rutile TiO2, +0.75% biaxial strain in the (001) plane; Buckingham (force field) (remark: without LO-TO splitting); highest phonon wavenumber at q = 0 (without LO–TO splitting): 848 cm^-1; vs measured: unstrained TiO2 (rutile, P42/mnm): highest zone-centre phonon = 826 cm⁻¹ (B2g, highest Raman-active mode)
ordered Ga0.75Al0.25P0.75As0.25 (space group #156); PBEsol; minimum optical phonon frequency ω_min at the Γ point (imaginary modes negative): 55.54 cm^-1
cubic TiAl3; EAM (force field); E − E(C2/m): -103.9 meV/atom
Te (space group #12); PBE; V/N: 33 A^3/atom; vs measured: Te (P3121): volume = 34.00 Å³/atom (diffraction)
ZnBi (space group #61), +1.5% biaxial strain in the (001) plane; r²SCAN; theoretical E_gap: 0.0 eV
orthorhombic GeS (space group #62); HSE06; theoretical E_gap: 1.7 eV; vs measured: band gap = 1.59 eV (single crystal, room-temperature absorption)
cubic perovskite SrCoO3 (space group #221); PBEsol+U; total magnetic moment per atom: 0.7 μB per atom; vs measured: saturation moment per atom = 0.5 μB (cubic perovskite)
PbO, atomically thin sheet, on the lattice of SnO; PBE; E_vac − E_CBM: 1.8 eV
CaCdPF (space group #129); PBE; minimum optical phonon frequency ω_min at the Γ point (imaginary modes negative): 50.25 cm^-1
Ga2AlNP2 (space group #44), at 5 GPa; PBE (remark: without LO-TO splitting); highest phonon wavenumber at q = 0 (without LO–TO splitting): 550 cm^-1
Cs2LiSbI6 (space group #225); PBEsol; conduction-band effective mass: 0.33 m_0
ordered Sc0.5In0.5N (space group #123); PBE (remark: without LO-TO splitting); highest phonon wavenumber at q = 0 (without LO–TO splitting): 496 cm^-1